1. β-Ag2MoO4, geometry: r2SCAN: B3LYP calculated least direct gap 3.95 eV [experiment: optical gap = 3.38 eV (the highest of five samples, the lowest being 3.30 eV, at an unstated temperature, by diffuse reflectance, on a powder)]
2. GdPd3 (space group Pm-3m, cubic): revPBE+D3 volume 16.7 Å³ per atom [experiment: volume = 16.98 Å³/atom (diffraction)]
3. rhombohedral SbI3: vdW-DF2 lattice constant a 7.788 Å, lattice constant c 21.465 Å [experiment: a = 7.48 Å (BiI3 type)]
4. Ni3Sn4 (space group C2/m, monoclinic): r2SCAN+D3 isotropic shear modulus 58.3 GPa, isotropic Young's modulus 150 GPa, isotropic Poisson's ratio 0.288, elastic constant C11 211 GPa, elastic constant C12 75.2 GPa, elastic constant C13 73.5 GPa [experiment: shear modulus = 50 GPa (293 K, from Young's modulus and Poisson's ratio measured in compression), Young's modulus = 133.3 GPa (monoclinic), Poisson's ratio = 0.33 (static compression test)]